Calculated properties

Zr2AuAg (I4/mmm) by r2SCAN => calculated band gap 0.0 eV
CoAs2 (No. 14) by B1WC (remark: doubtful) => calculated band gap 0.7 eV; vs expt.: band gap = 0.35 eV (thermal gap, approximate)
KNdTe2 (R-3m) by BEEF-vdW => calculated band gap 0.5 eV
spinel CdIn2O4 (Fd-3m), -1% uniaxial strain along [001] by PBE0 => calculated band gap 3.2 eV
ZnN6 (No. 14), [010] axis strained uniaxially by +0.75% by rVV10 => calculated band gap 3.3 eV
CsRbCdSnCl6 (No. 146) by HSE06 => calculated band gap 2.8 eV
ordered Mg0.75Zn0.25O (No. 65) by DD-r2SCANH => calculated band gap 6.8 eV
CaZrCo2 (No. 123) by PBEsol+DMFT => calculated band gap 0.0 eV
ordered TiCuIn0.5Ga0.5 (No. 187), using the Ti2Pd2InGa cell parameters by rVV10 => calculated band gap 0.0 eV
K2OsO2Cl4 (No. 139) by LDA => calculated band gap 1.5 eV
Mg3NiO4 (No. 221), [110] axis strained uniaxially by -3% by PBEsol+SOC => calculated band gap 0.9 eV
Y3Ag3ZrTe8 (No. 166), using the Y3In3ZrTe8 cell parameters by HSE06 => calculated band gap 1.0 eV
BiIn3Se6 (No. 6) by HSE06+D3(BJ) => calculated band gap 0.8 eV
InNbO4 (Pnc2), +1.2% biaxial strain in the (001) plane by LDA => calculated band gap 3.1 eV
Sn3TeSe5 (No. 146) by r2SCAN+rVV10+SOC => calculated band gap 0.5 eV
In6WO12 (R-3) by PBE0 => calculated band gap 4.4 eV
Ag2CuZn (No. 99) by PBEsol => calculated band gap 0.0 eV
ordered Ag2ZnSiSe2.5S1.5 (No. 1) by PBEsol+U => calculated band gap 1.2 eV
Y2Ni2Sn (No. 71) by PBEsol => calculated band gap 0.0 eV
NbAu4 (No. 87), [001] axis strained uniaxially by -0.8% by HSE06 => calculated band gap 0.0 eV
ZrMoN (P4/nmm), at 8 GPa by optB88-vdW => calculated band gap 0.0 eV
Nb2Sn (No. 69) by HSE06 => calculated band gap 0.0 eV
Cs2LiTlCl6 (No. 225), (001)-plane biaxial strain: +1.5% by HSE06 => calculated band gap 2.8 eV
Ba2InO3F (No. 129), +2% biaxial strain in (001), no Poisson relaxation by GW (G0W0 from HSE06) => calculated band gap 4.0 eV; vs expt.: unstrained Ba2InO3F (P4/nmm): band gap = 4.28 eV (powder, diffuse reflectance)
Cs2KMoBrF5 (No. 107), (001)-plane biaxial strain: +3% by PBEsol+DMFT => calculated band gap 3.2 eV
Ni2PdS4 (No. 65), at 6 GPa by optB88-vdW => calculated band gap 0.0 eV
HfTi2Pt4Bi4 (No. 121) by HSE06 => calculated band gap 0.8 eV
cubic antiperovskite Mg3NSb by HSE06 => calculated band gap 1.4 eV; vs expt.: Mg3NSb (Pm-3m): smallest direct gap = 1.3 eV (film, 295 K, optical absorption onset)
AgAsCO (P21/m) by rVV10 => calculated band gap 1.2 eV
ε-InSe (No. 187), (0001)-plane biaxial strain: -1.2% by r2SCANh => calculated band gap 1.5 eV; vs expt.: unstrained InSe (P-6m2): band gap = 1.31 eV (4 K, near-band-edge photoluminescence peak)
YHBr2 (No. 194), (0001)-plane biaxial strain: -2.4% by MN15-L => calculated band gap 4.3 eV
Zn3TeS2 (No. 24) by HSE06 => calculated band gap 1.9 eV